Simulation summary

Sc2HfO5 in C2/c was studied in r²SCAN, where its low-frequency dielectric constant equals 20. Mn₂BaP₂ in I4/mmm, no. 139 was studied in r²SCAN, with HSE06's ε∞, where its low-frequency dielectric constant equals 20. ZrGd₂O₅ in Cmcm, no. 63 was studied in r²SCAN, with HSE06's ε∞, where its low-frequency dielectric constant equals 13. Experiment gives Ca(Ga0.5Ta0.5)O3 (alloy, perovskite) a static permittivity of 25 (ceramic, microwave frequency). Within HSE06, TaGaCa₂O₆ in P2₁/c, no. 14 is found to have a low-frequency dielectric constant of 25. As measured, SrNb2O6 (P21/c) has a static permittivity of 28 (polycrystal, 92% dense, 295 K, dielectric spectroscopy). Within HSE06, strontium metaniobate in Pbcn, no. 60 is found to have a low-frequency dielectric constant of 17. As measured, Al2O3 (phase not stated) has a static permittivity of 10 (ceramic, 298 K). bixbyite Al2O3 in Ia-3 was studied in HSE06, where its low-frequency dielectric constant equals 10. Mo₂Ba₃O₉ in R-3c, no. 167 was studied in r²SCAN+U, where its low-frequency dielectric constant equals 18. NdSm2Ta3O12 in C2/c was studied in r²SCAN, where its low-frequency dielectric constant equals 19. Experimentally, LaInO3 (Pnma) has a static permittivity of 39 (perovskite). Within r²SCAN, orthorhombic lanthanum indate in Pnma, no. 62 is found to have a low-frequency dielectric constant of 25. Within HSE06, Ta₂HfCdO₈ in C2/c, no. 15 is found to have a low-frequency dielectric constant of 21. Within r²SCAN, Sc2TiO5 in Cmcm is found to have a low-frequency dielectric constant of 21. SrScAlO4 in Pnma was studied in HSE06, where its low-frequency dielectric constant equals 17. Ca4ZnO5 in I4 was studied in r²SCANh, where its low-frequency dielectric constant equals 20. Within r²SCAN, ZnBa₃O₄ in R-3c, no. 167 is found to have a low-frequency dielectric constant of 23. Nd3GdAl4O12 in Pm was studied in r²SCAN, with HSE06's ε∞, where its low-frequency dielectric constant equals 21. As measured, MgO (Fm-3m) has a static permittivity of 9.83. magnesium oxide in P6₃/mmc, no. 194 was studied in r²SCAN, where its low-frequency dielectric constant equals 10.